{"formula": "La3Y3Bi3Te2Se", "sg": "Cm", "case": "at 2 GPa", "xc": "HSE06", "mean atomic volume [A^3/atom]": 30.6}
{"formula": "GaV₂C MAX phase", "case": "biaxially strained by +1.5% in the (0001) plane", "xc": "r2SCAN", "mean atomic volume [A^3/atom]": 12.0}
{"formula": "Al₆Ga₃ZrHf₂", "sg": "Fmmm", "case": "at p = 6 GPa", "xc": "HSE06", "mean atomic volume [A^3/atom]": 16.5}
{"formula": "Cd₄STe₃", "sg": "Pmm2", "xc": "r²SCAN+D3(BJ)-ATM", "mean atomic volume [A^3/atom]": 32.1}
{"formula": "Hg₄BeSe₅", "sg": "I4̄", "xc": "r2SCAN", "mean atomic volume [A^3/atom]": 26.4}
{"formula": "GeTe2", "sg": "P21/c", "case": "at 1.5 GPa", "xc": "r²SCAN+D3(BJ)", "mean atomic volume [A^3/atom]": 30.7}
{"formula": "K2Mg3GeP4", "sg": "C222", "xc": "PET-MAD-S 1.6 (machine-learned potential)", "mean atomic volume [A^3/atom]": 24.7}
{"formula": "MnZn3Te4", "sg": "P-42m", "xc": "HSE06", "mean atomic volume [A^3/atom]": 29.9}
{"formula": "LiIrS2", "sg": "P-3m1", "xc": "SevenNet-l3i5 (machine-learned potential)", "mean atomic volume [A^3/atom]": 16.4}
{"formula": "Zr₃Te", "sg": "Pm3̄n", "xc": "r2SCAN", "mean atomic volume [A^3/atom]": 22.0}
{"formula": "zinc-blende GaAs", "sg": "F4̄3m", "case": "+4.5% [001] uniaxial strain", "measured": "unstrained GaAs (F-43m): volume 22.59 Å³/atom (diffraction)", "xc": "PBEsol", "mean atomic volume [A^3/atom]": 23.1}
{"formula": "Al₂Ru", "sg": "Fddd", "xc": "LDA", "mean atomic volume [A^3/atom]": 13.4}
{"formula": "HgCd₂SeTe₂", "sg": "Imm2", "xc": "r²SCAN+D4+SOC", "mean atomic volume [A^3/atom]": 32.7}
{"formula": "CuSnS₂", "sg": "Pmna", "xc": "r²SCAN+SOC", "mean atomic volume [A^3/atom]": 20.0}
{"formula": "Sn₂GeSi₅", "sg": "P3m1", "xc": "OFR2", "mean atomic volume [A^3/atom]": 23.6}
{"formula": "1T-NbTe₂", "case": "at p = 2 GPa", "measured": "NbTe2 (C2/m) at ambient pressure: volume 26.20 Å³/atom (diffraction)", "xc": "HSE06+D3(BJ)", "mean atomic volume [A^3/atom]": 23.2}
{"formula": "PbZrCdO₅", "sg": "P1̄", "xc": "SevenNet-0 (machine-learned potential)", "mean atomic volume [A^3/atom]": 14.5}
{"formula": "Pb₄CGe₃", "sg": "Amm2", "xc": "HSE06", "mean atomic volume [A^3/atom]": 30.8}
{"formula": "Au₃SbSeTe₃", "sg": "R3m", "xc": "MACE-MPA-0 (machine-learned potential)", "mean atomic volume [A^3/atom]": 27.3}
{"formula": "Mo₃ZrS₄Se₂Te₂", "sg": "P1", "xc": "rVV10", "remark": "doubtful: it relaxed to a cell whose proportions differ from the given one's by over 8%", "mean atomic volume [A^3/atom]": 21.9}
{"formula": "Bi₂SrS₆", "sg": "P3̄1m", "case": "+1% [11̄00] uniaxial strain", "xc": "HSE06", "mean atomic volume [A^3/atom]": 28.0}
{"formula": "Au₃GeBi₂", "sg": "I4/mmm", "xc": "HSE06", "mean atomic volume [A^3/atom]": 23.5}
{"formula": "AlYLaMg", "sg": "F4̄3m", "xc": "LDA", "mean atomic volume [A^3/atom]": 25.1}
{"formula": "TaKAs₂", "sg": "I4̄2d", "xc": "PET-MAD-S 1.6 (machine-learned potential)", "mean atomic volume [A^3/atom]": 33.9}
{"formula": "AuLaO₃", "sg": "P2₁/m", "measured": "AuLaO3 (Pbcm): volume 15.02 Å³/atom (diffraction)", "xc": "optB88-vdW", "mean atomic volume [A^3/atom]": 16.0}
{"formula": "CdTlN3O6", "sg": "R3", "measured": "volume 14.07 Å³/atom (diffraction)", "xc": "PBEsol", "mean atomic volume [A^3/atom]": 13.9}
{"formula": "Ti4N2PSe", "sg": "P-6m2", "xc": "r2SCAN", "mean atomic volume [A^3/atom]": 12.6}
{"formula": "Hg₇S₂Se₂Te₃", "sg": "R3m", "xc": "Stillinger-Weber (force field)", "mean atomic volume [A^3/atom]": 29.4}
{"formula": "Mo2Ge", "sg": "P-3m1", "xc": "PBEsol", "mean atomic volume [A^3/atom]": 15.1}
{"formula": "AlPtTi", "sg": "P6₃/mmc", "xc": "r²SCAN+SOC", "mean atomic volume [A^3/atom]": 15.2}
{"formula": "AuTa", "sg": "Cmme", "xc": "mBEEF", "mean atomic volume [A^3/atom]": 17.0}
{"formula": "Al₂GaP₂As", "sg": "I4̄m2", "case": "biaxially strained by +4.5% in the (001) plane", "xc": "PET-OMAD-S (machine-learned potential)", "mean atomic volume [A^3/atom]": 22.0}